Calculated properties

| Compound | Symmetry | measured | Functional | Result |
|---|---|---|---|---|
| LaSF | Pnma | LaSF (P4/nmm): band gap = 2.71 eV (powder, diffuse reflectance) | r2SCAN | theoretical minimum direct band gap 3.423 eV |
| As₃GaIn₅P₃ | P3m1, No. 156 | - | r2SCAN | formation energy from the elements -0.4 eV/atom |